Computed values

1. Ca4GeP (P4/mmm, No. 123): DFT (PBEsol) elastic constant C33 95.31 GPa, elastic constant C44 18.75 GPa, Drude plasma energy (mean over directions) 2.517 eV, Drude plasma energy (in the basal plane) 2.404 eV, Drude plasma energy (along c) 2.730 eV, resistivity times mean free path, ρλ (mean over directions) 29.87 10⁻¹⁶ Ω m²
2. InGa3SbAs3 (Amm2): r2SCAN meta-GGA lattice constant a 4.163 Å, lattice constant b 8.341 Å, lattice constant c 11.81 Å, density 5.432 g/cm³, mean distance to the nearest neighbour 2.495 Å, shortest distance from Ga to its first shell of neighbours 2.450 Å
3. Ba-Sr-Pd-Ga compound BaSrPdGa (R3m, No. 160): vdW-DF2 density of states within about 0.2 eV of the Fermi level 1.049 states/eV per atom, mean Fermi velocity 3.041 10⁵ m/s
4. Co-Pt compound CoPt8 (I4/mmm, No. 139): PBEsol+DMFT largest lasting moment of a d shell in the paramagnet 1.803 μB, largest instantaneous moment of a d shell 2.008 μB
5. 2H delafossite silver aluminium oxide: PET-OMAD-S (machine-learned potential) bulk modulus 165 GPa
6. TiTe (Pnma): HSE06 hybrid DFT volume 21.2 Å³ per atom [experiment: TiTe (P63/mmc): volume 20.34 Å³/atom (diffraction)]
7. Ir-Pd-Al compound IrPdAl4 (C2/m, No. 12): MS0 volume 14.3 Å³ per atom
8. sodium yttrium scandium selenide (Na2YScSe4) (P2/m, No. 10): r2SCAN+D3(BJ) (remark: doubtful) mean electron effective mass 0.66 electron masses
9. MnSeF (P3m1, No. 156), +1.5% shear strain between [11-20] and [1-100]: DFT-LDA density of states within about 0.2 eV of the Fermi level 0.437 states/eV per atom, mean Fermi velocity 2.649 10⁵ m/s, spin polarisation near the Fermi level 64.82 %, largest spin moment on one atom 3.823 μB, energy relative to the unstrained cell 0.288 meV/atom, shear stress 0.376 GPa
10. strontium magnesium rhodium germanide (SrMgRh2Ge2) (P-3m1, No. 164): PET-OMat-S (machine-learned potential) lowest optical phonon at the zone centre (negative if imaginary) 98.59 cm⁻¹
11. LaGeNO2 (Imma, No. 74): DFT (PBEsol) (remark: doubtful) mean electronic relative permittivity 7.049, long-wavelength refractive index (mean over directions) 2.655
12. Rb2PI5 (I4mm, No. 107): HISS lowest optical phonon at the zone centre (negative if imaginary) 12.99 cm⁻¹